First-principles data

Task: estimate the r²SCAN result for V3Cr4 (R-3) (at 5 GPa).
Answer: volumetric change -1.931 %

Task: estimate the GGA-PBEsol result for Ge1 O2 (P2₁, #4) (remark: doubtful).
Answer: mh* (harmonic average over directions) 4.192 mₑ

Task: estimate the HSE result for Pb4 S5 Sn1 (R-3m, #166).
Answer: computed direct band gap 0.612 eV

Task: estimate the HSE result for O2 Si1 (Cc, #9).
Answer: computed direct band gap 7.420 eV
Experiment gives O2 Si1 (P42/mnm) an optical gap of 8.75 eV (single crystal, 290 K, optical absorption threshold).